r2SCAN gives TmAgTe2 in P-421m a bulk modulus of 48 GPa.
r2SCAN predicts that V6GaC4 in Cmcm has a bulk modulus of 242 GPa.
r2SCAN predicts that ScNi4P2 in P42/mnm has a bulk modulus of 194 GPa.
r2SCAN gives rock-salt indium(III) phosphide a bulk modulus of 85 GPa. When it is measured, the bulk modulus is 130 GPa (NaCl, high-pressure phase, extrapolated to zero pressure, ADXD).
r²SCAN+U gives CaV2O6 in C2/m a bulk modulus of 34 GPa. In the lab, it shows a bulk modulus of 49.1 GPa (powder, high-pressure synchrotron X-ray diffraction).
r2SCAN gives Sn3GeO5 in P21 a bulk modulus of 37 GPa.
r²SCAN+rVV10 predicts that Ti5CN4 in R-3m has a bulk modulus of 294 GPa.
r2SCAN predicts that K2Ca4Si8O21 in P-1 has a bulk modulus of 72 GPa.
r2SCAN gives Li2Ca2Cu15 in R-3m a bulk modulus of 104 GPa.
r2SCAN gives UIrAl in P-62m a bulk modulus of 146 GPa.
r2SCAN predicts that α-rhombohedral boron has a bulk modulus of 215 GPa. Experiment gives B (phase not stated) a bulk modulus of 178 GPa (measurement temperature between 1 and 300 K).
r2SCAN predicts that NaSn in I41/acd has a bulk modulus of 19 GPa.
r2SCAN gives BaMgCoN2 in C2/m a bulk modulus of 63 GPa.
r²SCAN+rVV10 gives Ag2HgGeTe4 in I-42m a bulk modulus of 46 GPa.
r²SCAN+rVV10 predicts that CaBeSn2As4 in I-4 has a bulk modulus of 55 GPa.
r²SCAN+rVV10 predicts that IrGeAs in Pmn21 has a bulk modulus of 173 GPa.
r2SCAN gives Ge5Te6 in C2/m a bulk modulus of 27 GPa.
r²SCAN+rVV10 predicts that Mg4Al3 in P6/mmm has a bulk modulus of 56 GPa.
r2SCAN predicts that Ba2CaMoO6 in Fm-3m has a bulk modulus of 123 GPa.
r2SCAN gives FeCoSi in P-3m1 a bulk modulus of 245 GPa.
r2SCAN gives MgTi5N6 in C2/m a bulk modulus of 274 GPa.
r2SCAN predicts that TiVN in P31m has a bulk modulus of 249 GPa.
r2SCAN gives Ba3InN in Amm2 a bulk modulus of 21 GPa.
r2SCAN predicts that BaGaF5 in P212121 has a bulk modulus of 47 GPa.
r2SCAN predicts that Sc2HfS4 in Cmmm has a bulk modulus of 79 GPa.
r2SCAN predicts that A15 V3Sb in Pm-3n has a bulk modulus of 188 GPa.
r²SCAN+rVV10 predicts that Sr2ZnS3 in Pnma has a bulk modulus of 55 GPa.
r2SCAN gives K2ZnO2 in Ibam a bulk modulus of 52 GPa.
r²SCAN+rVV10 gives SnGe3 in P-4m2 a bulk modulus of 63 GPa.
r²SCAN+rVV10 gives Y4N3 in R-3m a bulk modulus of 117 GPa.
r2SCAN gives K2Ag5In4 in Fmmm a bulk modulus of 38 GPa.
r2SCAN gives Ag2In2GeS6 in Cc a bulk modulus of 37 GPa.